First-principles data

According to HSE06, alpha-SrCN2 [Pnma] has a volume of 17 Å³/atom. Measurements on SrCN2 (R-3m) find a volume of 17.12 Å³/atom (293 K, diffraction).
At the r2SCAN level, triclinic Hf7N8 [P-1] shows a volume of 12 Å³/atom.
According to r2SCAN+rVV10, triclinic Pb8RhSn7Te16 [P1] has a volume of 33 Å³/atom.
According to r2SCAN, tetragonal Mn3Al [I4/mmm] has a volume of 13 Å³/atom.
At the r2SCAN level, Ho2MgTiO6 [P21/c] shows a volume of 11 Å³/atom.
According to r2SCAN, orthorhombic Y6Cu2Ag [Immm] has a volume of 26 Å³/atom.
According to HSE06, monoclinic Mn(IO3)2 [P21] has a volume of 16 Å³/atom.
At the r2SCAN level, orthorhombic Sc7Cu2Te2 [Imm2] shows a volume of 22 Å³/atom.